Al₃Cu (space group C2/m), (010) face, film 8.3 angstroms in thickness by PBE -> work function 4.00 eV
Ti₂N₂O (space group Cmc2₁), (110) face, film 5.1 angstroms in thickness by PBE -> EA 2.56 eV
PtPb (space group P63/mmc) by SevenNet-l3i5 (machine-learned potential) -> volume 23.3 Å³/atom [measured: volume 21.49 Å³/atom (diffraction)]
diamond cubic Si (space group Fd-3m), (111) surface, 12.6 Å film, hydrogen-capped by PBEsol -> E_vac − E_VBM 4.73 eV